Simulation summary

## Ca5PdCd2 [Fmmm, orthorhombic]
DFT-r2SCAN results
ρ: 3.65 g/cm^3
formation energy ΔE_cp relative to the most competing phases: 16 meV/atom
energy of cohesion: 2.48 eV/atom
total density of states (TDOS) at E_F: 0.68 per eV per atom

## zinc blende mercury sulfide
DFT-r2SCAN results
calculated band gap E_g: 0.00 eV
lab value: HgS (F-43m): optical gap = 0.54 eV (film, absorption edge from transmission and reflection)